First-principles data

formula  space group  system  theory  volume [Å³/atom]  measured
tetragonal TaGe$_{2}$  No. 139  under uniaxial strain of +2% in the [100] direction  PET-OMat-S (machine-learned potential)  16.6  unstrained TaGe2 (P6222): volume = 15.79 Å³/atom (diffraction)
rutile HfO2  P42/mnm  -  r2SCAN  12.4  HfO2 (P21/c): volume = 11.53 Å³/atom (diffraction)
tetragonal MoTiN  No. 109  -  PBE  12.2  -
tetragonal InRu$_{2}$Ti  No. 123  -  PET-MAD-S 1.6 (machine-learned potential)  15.5  -
Ga6AsSb5  Cm  -  PBEsol  27.5  -
Co4NiSi10  C2/m  +0.8% uniaxial strain along [001]  PET-OMat-S (machine-learned potential)  12.9  -
In2AlGaN4  Pm  -  SevenNet-l3i5 (machine-learned potential)  13.5  -
orthorhombic AlB$_{5}$N$_{6}$  No. 38  under 6 GPa  rev-vdW-DF2  8.8  -